TASK predicts that Ga1 In4 N5 in I$\bar{4}$ has a theoretical direct band gap of 0.680 eV. When Ga0.2In0.8N (alloy, P63mc) is measured, the band gap is 0.98 eV (film, 10 K, photoluminescence).

MN12-SX predicts that HP3-SiS$_2$ (+1% [100] uniaxial strain, lateral dimensions fixed) has a theoretical direct band gap of 4.345 eV.

DD-RSH-CAM predicts that Ca1 Cd1 Mg2 O4 in Cmmm has a theoretical direct band gap of 5.991 eV.

HSE06 predicts that Cd2SnSSe2 in P3m1 has a theoretical direct band gap of 1.871 eV and a directional harmonic mean hole mass ⟨1/m$_h$*⟩⁻¹ of 0.589 m₀.

r2SCAN+D3(BJ) predicts that Cl6 Na1 Rb1 Te1 in P312 (-1.2% axial strain in the [1$\bar{1}$00] direction) has a theoretical direct band gap of 3.393 eV.

DD-r2SCANH predicts that Ag1 Cu1 Fr2 O4 in Amm2 (+3% [100] uniaxial strain, lateral dimensions fixed) has a theoretical direct band gap of 4.016 eV.

HSE06 predicts that wurtz-kesterite Cu$_2$ZnSiS$_4$ (biaxial ε$_∥$ = +0.75%, (001) plane) has a theoretical direct band gap of 3.036 eV. Experimentally, unstrained Cu2ZnSiS4 (wurtz-stannite, Pmn21) has a smallest direct gap of 3.32 eV (300 K).

HSE06 gives Cs1 I4 In2 Tl1 in P2/m a theoretical direct band gap of 2.764 eV.

DD-RSH-CAM gives hexagonal ZnTe in P6$_3$mc (biaxial ε$_∥$ = +3%, (11$\bar{2}$0) plane) a theoretical direct band gap of 2.049 eV. In experiments on ZnTe (P63mc), the band gap is 2.3 eV (nanostructure, micro-photoluminescence of single nanowires at room temperature).

HSE06 predicts that Al1 O3 Sc1 in P2$_1$/m has a theoretical direct band gap of 6.944 eV.

GW (G0W0 from r2SCAN) gives Be1 Hg1 Mg2 Te4 in R3m a theoretical direct band gap of 1.903 eV.

HSE06 gives A-type Y$_2$O$_3$ (biaxial ε$_∥$ = +1.6%, (0001) plane) a theoretical direct band gap of 5.988 eV. In the lab, unstrained Y2O3 (Ia-3) shows a band gap of 5.6 eV (approximate).

Hartree-Fock predicts that orthorhombic ZnGeN2 in Pna21 (+1% uniaxial strain along [100]) has a theoretical direct band gap of 11.01 eV. Experiment gives unstrained ZnGeN2 (Pna21) a band gap of 3.4 eV (photoluminescence).

HSE06 predicts that Mg3Zn2O5 in Immm (at 6 GPa) has a theoretical direct band gap of 5.105 eV.

HSE06+D3(BJ) predicts that Hf1 O6 Ti1 Zr1 in P3m1 has a theoretical direct band gap of 3.992 eV and a directional harmonic mean hole mass ⟨1/m$_h$*⟩⁻¹ of 3.551 m₀.

r2SCAN0 predicts that Au1 K1 O2 in C2/m has a theoretical direct band gap of 4.568 eV.